First-principles data

Formula  Space group  Case  Functional  Calculated band gap Eg [eV]  experiment
orthorhombic Cl4 Cu1 Rb2  Cmce, #64  -  r2SCAN0  4.05  -
cubic Ga1 Nb4 S8  F-43m, #216  -  HSE06+D3  0.00  band gap 0.13 eV (cubic lacunar spinel, single crystal, 300 K, infrared reflectivity)
tetragonal Al1 Ge1 Na1  P4/nmm, #129  -  r2SCAN meta-GGA  0.00  -
YAG (Y3Al5O12)  -  on the r2SCAN structure  G₀W₀@HSE06  7.83  band gap 6.5 eV